Within PBEsol, Co$_{3}$Ge$_{2}$ (P$\bar{6}$m2, hexagonal) is found to have a net moment of 0.37 μB per atom. Within PET-OMat-S (machine-learned potential), Hf2Zr2TiN5 (R-3m) is found to have an elastic constant C44 of 168.0 GPa, a Poisson's ratio (Hill average) of 0.254, a longitudinal speed of sound in a polycrystal of 6.744 km/s, a transverse speed of sound in a polycrystal of 3.871 km/s and an elastic Debye temperature of 567.4 K. ordered ZnSe$_{0.4}$Te$_{0.6}$ (Cm, monoclinic) was studied in PBE, where its mean electron mass equals 0.08 electron masses. A sheet of VOCl (-2.4% biaxial strain in its plane) was studied in PBEsol, where its mean distance to the nearest neighbour equals 2.065 Å, its height between the outermost atoms equals 5.190 Å, its shortest distance from Cl to its first shell of neighbours equals 2.329 Å and its longest distance from Cl to its first shell of neighbours equals 2.329 Å. Within GLLB-SC, Sc$_{4}$Ga$_{3}$BN$_{8}$ (Pm, monoclinic) (at 3 GPa) is found to have a mean electron mass of 0.35 electron masses. Ga3AlN4 (Amm2) (+1% uniaxial strain along [010]) was studied in PBE, where its mean electron mass equals 0.20 electron masses. Sn4SSeTe2 (Pm) was studied in LDA (remark: doubtful), where its mean electron mass equals 0.21 electron masses. cubic BaZrO$_{3}$ (started as P4mm) was studied in rigid-ion Morse (force field), where its volume equals 14.8 Å³ per atom. Measurements on it find a volume of 14.73 Å³/atom (diffraction). 4H-Ge (+1.5% biaxial strain in the (10-10) plane) was studied in GFN1-xTB (tight binding) (remark: without LO-TO splitting), where its top optical phonon equals 226 cm⁻¹. Experiment gives unstrained Ge (diamond cubic, Fd-3m) a highest zone-centre phonon of 300.5 cm⁻¹ (300 K, micro-Raman spectroscopy). NaAuAs (P6$_{3}$/mmc, hexagonal) was studied in PET-MAD-S 1.6 (machine-learned potential), where its lowest optical phonon at the zone centre (negative if imaginary) equals 23.38 cm⁻¹. Within LDA, ordered Hf$_{0.5}$Zr$_{0.5}$O$_{2}$ (Pc, monoclinic) (-1% biaxial strain in the (100) plane) (remark: doubtful) is found to have a hole mass (harmonic mean over directions) of 2.748 m_e. Within r2SCAN+rVV10, AlBAs$_{2}$ (Amm2, orthorhombic) is found to have a volume of 18.2 Å³ per atom. CoNi$_{3}$Si$_{8}$ (Cmmm, orthorhombic) (+1.5% uniaxial strain along [001]) was studied in PBE, where its density of states within about 0.4 eV of the Fermi level equals 0.218 states/eV per atom, its energy relative to the unstrained cell equals 1.737 meV/atom and its uniaxial stress, positive in tension equals 2.746 GPa. ordered Mg$_{0.25}$Zn$_{0.75}$O (Cm, monoclinic) (+3% uniaxial strain along [001]) was studied in SevenNet-0 (machine-learned potential), where its volume equals 12.5 Å³ per atom. A nanosheet of ordered In$_{2}$S$_{0.5}$Se$_{2.5}$ was studied in PBEsol (remark: doubtful), where its mean electron mass equals 0.25 electron masses. Within PBE, W3MoB8 (P3m1) (-1.6% uniaxial strain along [0001]) is found to have a density of states within about 0.4 eV of the Fermi level of 0.271 states/eV per atom, an energy relative to the unstrained cell of 4.854 meV/atom and a uniaxial stress, positive in tension of -10.39 GPa. Sn2SiGe3 (P3m1) (+2% biaxial strain in the (0001) plane) was studied in r2SCAN+rVV10, where its density of states within about 0.2 eV of the Fermi level equals 0.042 states/eV per atom. ordered Zr$_{0.5}$Ti$_{0.5}$Si$_{2}$ (F222, orthorhombic) (-1.2% uniaxial strain along [100]) was studied in PBE, where its density of states within about 0.2 eV of the Fermi level equals 0.358 states/eV per atom, its energy relative to the unstrained cell equals 2.014 meV/atom and its uniaxial stress, positive in tension equals -3.349 GPa. Within LDA, BiLaO$_{3}$ (R3c, rhombohedral) is found to have a theoretical smallest direct gap of 3.195 eV. MnFe$_{2}$Co (Pmmm, orthorhombic) was studied in PET-OMat-S (machine-learned potential), where its lowest optical phonon at the zone centre (negative if imaginary) equals 131.6 cm⁻¹. Within PBEsol, ordered Zr$_{0.5}$Ti$_{0.5}$N (C2/m, monoclinic) (-4.5% uniaxial strain along [001], other dimensions held) is found to have a density of states within about 0.4 eV of the Fermi level of 0.360 states/eV per atom, an energy relative to the unstrained cell of 36.84 meV/atom and a uniaxial stress, positive in tension of -25.62 GPa. Ge$_{2}$InSb$_{3}$Se$_{8}$ (C222, orthorhombic) was studied in PBE (remark: doubtful: it includes the strain energy of another functional's geometry), where its energy of formation equals -0.14 eV per atom. Within r2SCAN+rVV10, CdI2-type TiTe$_{2}$ (-2.4% biaxial strain in the (0001) plane) is found to have a volume of 26.8 Å³ per atom. As measured, unstrained TiTe2 (P-3m1) has a volume of 26.76 Å³/atom (diffraction). Within PBEsol, CrCl$_{2}$ (Pnn2, orthorhombic) (-0.8% biaxial strain in the (001) plane) is found to have a longest distance from Cl to its first shell of neighbours of 2.360 Å and a strain normal to the (001) plane of 0.285 %. Within PBE, Al2NP (P3m1) is found to have an elastic constant C44 of 53.22 GPa. Cr3Te2Se (P-6m2) (on the lattice of V3Te2Se) was studied in PBEsol, where its density of states within about 0.2 eV of the Fermi level equals 0.669 states/eV per atom, its spin polarisation near the Fermi level equals 22.03 % and its largest spin moment on one atom equals 3.629 μB. ordered Cd$_{0.5}$Zn$_{0.5}$O (P3m1, trigonal) (+0.5% biaxial strain in the (0001) plane) was studied in HSEsol, where its theoretical band gap equals 1.34 eV. GaP (P6$_{3}$mc, hexagonal) (on the lattice of InP) was studied in BLYP, where its theoretical band gap equals 0.00 eV. As measured, GaP (F-43m) has a band gap of 2.25 eV (p-type). Cr$_{3}$Fe$_{3}$Ga$_{2}$C$_{2}$ (P$\bar{4}$m2, tetragonal) was studied in MACE-MPA-0 (machine-learned potential), where its volume equals 11.2 Å³ per atom. MnS (P6$_{3}$/mmc, hexagonal) (-2.4% uniaxial strain along [0001]) was studied in PBE, where its largest spin moment on one atom equals 3.900 μB, its energy relative to the unstrained cell equals 4.178 meV/atom and its uniaxial stress, positive in tension equals -3.290 GPa. When unstrained MnS (α, Fm-3m) is measured, the ordered moment is 5 μB (for Mn, low temperature, neutron diffraction). Within PBE, MgO (Fm$\bar{3}$m, cubic) (-2.4% biaxial strain in the (001) plane, other dimensions held) is found to have a mean electron mass of 0.36 electron masses. Within PBE, LiAuTa$_{2}$O$_{6}$ (R3, rhombohedral) is found to have a density of 9.241 g/cm³, a mean distance to the nearest neighbour of 2.008 Å, a lattice constant a of 5.395 Å, a lattice constant c of 14.15 Å and a mean distance from the Au site to its 3 nearest neighbours of 2.310 Å.